Simulation summary

Q: What does r2SCAN meta-GGA give for rhombohedral ordered GeS0.8Se0.2 [R-3m, no. 166] (remark: without LO-TO splitting)?
A: The highest optical phonon frequency at Γ is 250 cm^-1.

Q: What does GGA-PBEsol give for monoclinic strontium orthosilicate [P21/m, no. 11]?
A: The formation enthalpy is -3.0 eV per atom.
Experiment gives Sr2SiO4 (phase not stated) a formation enthalpy of -2304.5 kJ/mol (298 K).

Q: What does DFT-LDA give for monoclinic PbCaSr2Te4 [P2/m, no. 10] (+0.5% axial strain in the [001] direction)?
A: The energy difference ΔE with respect to the unstrained lattice is 0.125 meV per atom and the σ_uniaxial (tensile > 0) is 0.238 GPa.

Task: estimate the GGA-PBEsol result for AuAg2Zn [P4/mmm] (on the lattice of AuCu2Zn).
Answer: resistivity ρ at 300 K 3 μΩ·cm

Task: estimate the SevenNet-0 (machine-learned potential) result for rhombohedral Ta5Si [R-3m, no. 166] (remark: doubtful: the cells may differ in a second way, such as a distortion that only some of them made, so their differences needn't come from the stated change).
Answer: minimum optical phonon frequency ω_min at the Γ point (imaginary modes negative) -60.81 cm^-1

Q: What does GLLB-SC give for orthorhombic CdBa2S3 [Immm, no. 71] (remark: doubtful)?
A: The harmonic mean of the directional hole effective masses is 0.933 m0.

Q: What does HSEsol give for cubic lanthanum ferrite [Pm-3m, no. 221]?
A: The max. atomic spin moment ms is 4.143 μB.
In the lab, LaFeO3 (orthorhombic perovskite, Pnma) shows an ordered moment of 4.6 μB (for Fe).

Q: What does DFT-LDA give for tetragonal NiCoLaP2 [I-4m2, no. 119] (biaxial ε∥ = -1%, (001) plane)?
A: The magnetic moment is 0.1 μ_B/atom.